We ran DFT (PBEsol) on trigonal TaNb<sub>3</sub>C<sub>2</sub>Sb<sub>2</sub> (P3m1) and found that its volume is 15.5 Å³ per atom.
We ran DFT (PBEsol) on In2Ga3NAs4 (R3m) and found that its lowest optical phonon at the zone centre (negative if imaginary) is 34.50 cm⁻¹.
We ran PET-MAD-S 1.6 (machine-learned potential) on Ge7Sn3 (Imm2) and found that its shear modulus (Hill average) is 28.19 GPa, its Young's modulus (Hill average) is 71.82 GPa, its Poisson's ratio (Hill average) is 0.274, its Vickers hardness (empirical estimate) is 4.257 GPa, its longitudinal speed of sound in a polycrystal is 4.096 km/s and its transverse speed of sound in a polycrystal is 2.286 km/s.
We ran r2SCAN+SOC on tetragonal Ca<sub>3</sub>MgAg<sub>2</sub> (P4/mmm) and found that its volume is 27.1 Å³ per atom.
We ran DFT (r2SCAN) on trigonal ordered PbGe<sub>0.5</sub>Sn<sub>0.5</sub> (P3m1) (under biaxial strain of -2.4% in the (0001) plane) and found that its volume is 34.0 Å³ per atom.
We ran r2SCAN+SOC on YAgSSe (Cmm2) and found that its energy of formation is -1.51 eV per atom.
When rhombohedral sodium potassium niobate (R3m) is calculated with hybrid DFT (HSE06) (remark: doubtful: it includes the strain energy of another functional's geometry), the energy of mixing from KNbO3 and NaNbO3 in the R3m structure is 3.464 meV/atom.
When triclinic ZnGa<sub>2</sub>S<sub>2</sub>Te<sub>2</sub> (P1) is calculated with DFT (PBEsol), the shear modulus (Hill average) is 24.24 GPa, the Young's modulus (Hill average) is 60.61 GPa, the Poisson's ratio (Hill average) is 0.250, the longitudinal speed of sound in a polycrystal is 3.824 km/s, the transverse speed of sound in a polycrystal is 2.207 km/s and the elastic Debye temperature is 249.6 K.
When tetragonal Ti<sub>2</sub>RuSi<sub>2</sub> (P4/mbm) is calculated with MS-B86bl, the volume is 14.6 Å³ per atom.
We ran DFT (r2SCAN) on GaAlPBi (Pmm2) (on the lattice of GaAlPSb) and found that its calculated band gap is 0.21 eV.
We ran DFT (PBEsol) on monoclinic SrPb<sub>5</sub>Te<sub>6</sub> (C2/m) and found that its calculated smallest direct gap is 0.991 eV.
When tetragonal ordered Ga<sub>0.5</sub>Al<sub>0.5</sub>N (P-4m2) is calculated with QSGW (remark: doubtful: the differences between the cells may be largely numerical noise or rounding), the calculated smallest direct gap is 5.037 eV.
We ran PET-OMat-S+D3(BJ) (machine-learned potential) on rhombohedral Hf<sub>3</sub>SeS<sub>5</sub> (R3) and found that its elastic constant C44 is 10.76 GPa and its Poisson's ratio (Hill average) is 0.223.
When rhombohedral MgB<sub>2</sub>GeO<sub>6</sub> (R-3) (under biaxial strain of +1.5% in the (11-20) plane) is calculated with MACE-MPA-0 (machine-learned potential), the volume is 9.2 Å³ per atom.
When α-magnesium dichloride ([1-100], [11-20] shear strain component = +1.8%) is calculated with SOGGA11-X, the calculated band gap is 8.91 eV. As measured, unstrained MgCl2 (R-3m) has a band gap of 7.5 eV (estimated from Cl K X-ray emission and absorption spectra).
When Na3TeO3F3 (R3) (at 6 GPa) is calculated with DFT (PBEsol) (remark: without LO-TO splitting), the top optical phonon is 798 cm⁻¹.
When orthorhombic AgNCO (Cmcm) (under biaxial strain of +1% in the (100) plane) is calculated with optB88-vdW, the calculated band gap is 1.94 eV. As measured, unstrained AgNCO (Cmcm) has an optical gap of 4.0 eV (optical).
We ran DFT (PBEsol) on BaSn2 (Fd-3m) (remark: doubtful) and found that its density of states within about 0.2 eV of the Fermi level is 0.568 states/eV per atom.
We ran DFT (r2SCAN) on cubic titanium mononitride (Pm-3m) and found that its volume is 11.6 Å³ per atom. In the lab, TiN (Fm-3m) shows a volume of 9.51 Å³/atom (diffraction).
When D019 MoRh<sub>3</sub> is calculated with rSCAN, the density of states within about 0.4 eV of the Fermi level is 0.803 states/eV per atom.
We ran DFT (r2SCAN) on rhombohedral InFeNAs (R3m) (remark: doubtful) and found that its net moment is 0.41 μB per atom.
When hexagonal CaRh<sub>3</sub>Sn<sub>2</sub> (P6mm) is calculated with DFT (r2SCAN), the Drude plasma energy (mean over directions) is 5.184 eV, the Drude plasma energy (in the basal plane) is 3.199 eV, the Drude plasma energy (along c) is 7.756 eV, the resistivity times mean free path, ρλ (mean over directions) is 12.57 10⁻¹⁶ Ω m², the resistivity times mean free path, ρλ (in the basal plane) is 27.52 10⁻¹⁶ Ω m² and the resistivity times mean free path, ρλ (along c) is 6.025 10⁻¹⁶ Ω m².
We ran DFT (r2SCAN) on hexagonal Nb<sub>4</sub>AlSnC<sub>2</sub> (P-6m2) and found that its volume is 15.2 Å³ per atom.
We ran DFT (LDA) on RbY2CsS4 (P-6m2) and found that its lowest optical phonon at the zone centre (negative if imaginary) is 51.70 cm⁻¹.
We ran PBEsol+D3(BJ) on LaAg5 (F-43m) and found that its density of states within about 0.2 eV of the Fermi level is 0.562 states/eV per atom.
When orthorhombic ordered Zn<sub>0.5</sub>Hg<sub>0.5</sub>S (Pmn2<sub>1</sub>) (+1.5% biaxial strain in (001), no Poisson relaxation) is calculated with DFT (PBEsol) (remark: without LO-TO splitting), the top optical phonon is 309 cm⁻¹.
We ran rVV10 on TaCr2S6 (C2/m) and found that its bulk modulus is 45 GPa.
When tetragonal Cs<sub>2</sub>SrMgI<sub>2</sub>Br<sub>4</sub> (I4/mmm) is calculated with DFT (PBEsol), the lowest optical phonon at the zone centre (negative if imaginary) is -28.78 cm⁻¹, the mean electronic relative permittivity is 3.349, the long-wavelength refractive index (mean over directions) is 1.830 and the birefringence (extraordinary less ordinary index) is 0.034.
We ran DFT (r2SCAN) on tetragonal SrMgCuSi<sub>2</sub> (I-4m2) (lattice parameters set to SrMgAuSi<sub>2</sub> values) and found that its mean distance to the nearest neighbour is 2.683 Å and its mean distance from the Cu site to its 4 nearest neighbours is 2.643 Å.
We ran SevenNet-0+D3(BJ) (machine-learned potential) on trigonal In<sub>2</sub>NP (P3m1) (under biaxial strain of -1.5% in the (0001) plane) and found that its energy relative to the unstrained cell is 3.577 meV/atom and its mean in-plane stress, positive in tension is -1.916 GPa.
We ran HISS on MgHgS2 (Pmn21) and found that its bulk modulus is 40 GPa.
When orthorhombic WSi<sub>3</sub>C<sub>4</sub> (Amm2) (-4.5% biaxial strain in (001), no Poisson relaxation) is calculated with DFT (PBEsol), the density of states within about 0.2 eV of the Fermi level is 0.312 states/eV per atom, the energy relative to the unstrained cell is 72.22 meV/atom and the mean in-plane stress, positive in tension is -25.81 GPa.